DFT results

| formula | symmetry | case | functional | remark | result | experiment |
|---|---|---|---|---|---|---|
| orthorhombic Ru2MnPt3Ni2 | Cmmm, No. 65 | - | PBEsol | - | E_form 0.02 eV atom⁻¹ | - |
| TiSe2 | - | atomically thin sheet | PBE | - | density of electronic states g(E) within roughly 0.2 eV on either side of the Fermi level 0.278 states/eV per atom | - |
| PbSn4Se5 | I4/mmm | - | r²SCAN+rVV10 | doubtful: it includes the strain energy of another functional's geometry | E_form -0.48 eV atom⁻¹ | - |
| trigonal GeSi4C5 | P3m1, No. 156 | - | MACE-MPA-0 (machine-learned potential) | - | Hill shear modulus 148.8 GPa; modulus of elasticity (Hill average) 359.8 GPa; c11 432.4 GPa; c12 118.4 GPa; c13 61.91 GPa; c33 504.0 GPa | - |
| wurtzite BN | - | -1.2% biaxial strain in the (0001) plane | revPBE+D3 | - | volume 5.8 A^3/atom | unstrained BN (F-43m): volume 5.91 Å³/atom (diffraction) |
| TaS2 | - | atomically thin sheet | r2SCAN | - | density of electronic states g(E) within roughly 0.2 eV on either side of the Fermi level 0.501 states/eV per atom | - |
| cubic PbHfO3 | - | at 2 GPa | CHGNet 0.3.0 (machine-learned potential) | - | volume 14.2 A^3/atom | PbHfO3 (Pbam) at ambient pressure: volume 13.97 Å³/atom (diffraction) |
| zincblende GaSb | F-43m, No. 216 | -2% biaxial strain in the (001) plane | PBEsol | - | ΔE vs. the undeformed cell 6.784 meV per atom; average in-plane stress (tensile positive) -1.851 GPa | - |
| trigonal TaSiC2 | P3m1, No. 156 | +0.5% biaxial strain in the (10-10) plane | PBE | - | density of electronic states g(E) within roughly 0.4 eV on either side of the Fermi level 0.326 states/eV per atom; ΔE vs. the undeformed cell 0.661 meV per atom; average in-plane stress (tensile positive) 2.106 GPa | - |
| tetragonal FeCoGa2 | P4/mmm, No. 123 | - | PBEsol | - | volume 11.5 A^3/atom | - |
| hexagonal HfTi5N6 | P-6m2, No. 187 | - | MACE-MPA-0 (machine-learned potential) | - | Hill shear modulus 173.0 GPa; modulus of elasticity (Hill average) 426.3 GPa; c11 547.5 GPa; c12 152.6 GPa; c13 109.7 GPa; c33 550.2 GPa | - |
| tetragonal CoPd | P4/mmm, No. 123 | -1% biaxial strain in the (001) plane | PBEsol | - | volume 12.6 A^3/atom | - |